GGA-PBEsol predicts that rhombohedral NaLiTaNbO6 (R3) has a theoretical bandgap energy of 3.21 eV. LDA (VWN) predicts that a (0001)-oriented surface of ruthenium metal (12.7 Å film) has a theoretical bandgap energy of 0.00 eV. As measured, bulk Ru (P63/mmc) has a band gap of 0 eV (a metal, no gap). r²SCAN+D3(BJ)+SOC predicts that a (001)-oriented surface of rock-salt lutetium monosulfide (13.3 Å film) has a theoretical bandgap energy of 0.00 eV. HSEsol gives trigonal Sn2GeSi9 (P31m) a theoretical bandgap energy of 0.64 eV.